| compound | space group | system | method | volume [Å³ per atom] | experiment |
|---|---|---|---|---|---|
| Au2Se2BrCl | P1, no. 1 | - | HSE06+D3(BJ) | 26.0 | - |
| Zn4AuZr | P6/mmm, no. 191 | - | SCAN+rVV10 | 15.4 | - |
| nickel germanide | P4/nmm, no. 129 | - | DFT (r2SCAN) | 13.0 | NiGe (Pnma): volume 13.40 Å³/atom (diffraction) |
| Li2AlF5 | P4/mmm | - | MS0 | 12.1 | - |
| Al2Ga2AsSb3 | P3m1, no. 156 | (11-20)-plane biaxial strain: -2% | DFT-LDA | 26.0 | - |
| zinc tin antimonide | I-42d, no. 122 | - | r2SCAN+SOC | 31.6 | - |
| TeOF2 | P1 | - | optPBE-vdW | 16.4 | TeOF2 (P21): volume 15.07 Å³/atom (diffraction) |
| WCaSrBaO6 | Cm, no. 8 | - | HISS+SOC | 14.2 | - |